Calculations on ScInN2 (Imma) with DFT (PBE) yield a Voigt–Reuss–Hill shear modulus of 105.9 GPa, a VRH Young's modulus of 265.2 GPa, a frequency of the highest optical mode at Γ in the computed cell of 569.1 1/cm, a relative energy E_rel (reference: R-3m ordering) of 16.76 meV per atom, a Poisson's ratio νH in the Hill approximation of 0.252 and a longitudinal wave velocity of the polycrystalline aggregate of 7.094 km/s.
Calculations on Ni3PtSi4 (Pm) (sheared by +4.5% between the [100] and [010] axes) with DFT (PBE) yield a mean nearest-neighbour distance of 2.311 Å, a shortest bond length from Si to its first coordination sphere of 2.260 Å and a longest center-to-vertex distance in the Si coordination polyhedron of 2.824 Å.
Calculations on 3C-silicon carbide with PET-OMAD-S (machine-learned potential) yield a mean atomic volume of 10.3 Å3/atom. Measurements on it find a volume of 10.35 Å³/atom (diffraction).
Calculations on GeSi9 (I-4) (ε_biax = -1.6% in the (001) plane) with DFT (PBEsol) yield a mean atomic volume of 19.9 Å3/atom.
With HSE06@PBE, we obtain for a 2D sheet of BiSbSe3 a VBM depth below vacuum of 5.92 eV.
Calculations on titanium nitride with DFT (PBEsol) yield a C44 of 171.3 GPa. Experimentally, it has a C44 of 163 GPa (cubic).
Calculations on GaAl4Sb5 (Imm2) with HSE06@PBE yield a calculated Eg^dir of 1.735 eV. As measured, Al0.8Ga0.2Sb (alloy, F-43m) has a band gap of 1.49 eV (300 K, cast ingot, p-type 8.6e17 to 2.8e18 cm-3, optical).
With r2SCAN meta-GGA, we obtain for Al4PNS3 (P-6m2) a mean atomic volume of 16.8 Å3/atom.
With PET-OMat-S+D3(BJ) (machine-learned potential), we obtain for 1T-hafnium disulfide (ε_biax = +1.6% in the (0001) plane) a mean atomic volume of 22.0 Å3/atom.
Calculations on InAlN2 (P3m1) (+1.5% uniaxial strain parallel to [0001]) with DFT (PBE) yield an E_strained − E_unstrained of 2.268 meV per atom and a uniaxial stress σ (positive in tension) of 3.941 GPa.
Calculations on HfMoSeTe3 (P3m1) with PET-OMat-S (machine-learned potential) (remark: doubtful: it includes the strain energy of another functional's geometry) yield a formation energy from the elements of -0.58 eV atom⁻¹.
Calculations on PtNiSi (F-43m) (under 5 GPa pressure) with r2SCAN meta-GGA yield a density of states within about 0.2 eV of the Fermi energy of 0.563 states/eV per atom and an average Fermi velocity of 7.194 10⁵ m/s.